Computed values

[r2SCAN+rVV10] TiWNiCu (Pm): computed band gap = 0.0 eV
[LDA] Li3N (Pm-3m): computed band gap = 0.9 eV [experimental value: Li3N (P6/mmm): band gap = 2.2 eV (300 K)]
[PBEsol+DMFT] 1T-titanium ditelluride (P-3m1, No. 164), -3% biaxial strain in the (11-20) plane: computed band gap = 0.0 eV [experimental value: unstrained TiTe2 (P-3m1): band gap = 0 eV (metallic, no gap)]
[DD-r2SCANH] triclinic TeSe3O (P1, No. 1), +3% biaxial strain in the (001) plane: computed band gap = 1.8 eV
[PBEsol] tetragonal Fe4Pt6CoNi (P4/mmm, No. 123), at 6 GPa: computed band gap = 0.0 eV
[HISS] CaH2Se2 (P-3m1): computed band gap = 4.4 eV
[r2SCAN+rVV10] hexagonal molybdenum disulphide (P-6m2, No. 187), at 2 GPa: computed band gap = 1.0 eV
[HSE06] TiV5Cr2 (I4/mmm): computed band gap = 0.0 eV
[GW (G₀W₀@r2SCAN)] Li8SnGeO8 (Amm2), +3% shear strain between [010] and [001]: computed band gap = 6.0 eV
[evGW0@r2SCAN] orthorhombic La3NbO7 (Pnma, No. 62), +2.4% biaxial strain in the (100) plane, other dimensions held: computed band gap = 5.1 eV [experimental value: unstrained La3NbO7 (phase not stated): band gap = 3.9 eV (powder)]
[r2SCAN] orthorhombic RuNb2Cr2N5 (Imm2, No. 44): computed band gap = 0.0 eV
[rev-vdW-DF2] trigonal WMo2Se4Te2 (P3m1, No. 156), +1.2% uniaxial strain along [11-20]: computed band gap = 0.5 eV
[r2SCAN+rVV10] MoTi3S4Se4 (P3m1), on the lattice of MoSn3S4Se4: computed band gap = 0.0 eV
[PBEsol] rhombohedral BSc3Al3Sb7 (R3m, No. 160), on the lattice of BGa3Al3Sb7 (remark: doubtful: the gap is so narrow that the bands may be crossed or inverted): computed band gap = 0.1 eV
[AM05] tetragonal Tl2SnH5F (I4mm, No. 107): computed band gap = 1.4 eV
[r2SCAN+rVV10] tetragonal NiPt6In (P4/mmm, No. 123): computed band gap = 0.0 eV